VTe$_2$ (vanadium(IV) telluride) (R3m) by r²SCAN+D3(BJ) → volume per atom 25.8 Å³/atom; vs lab value: VTe2 (C2/m): volume 24.47 Å³/atom (diffraction)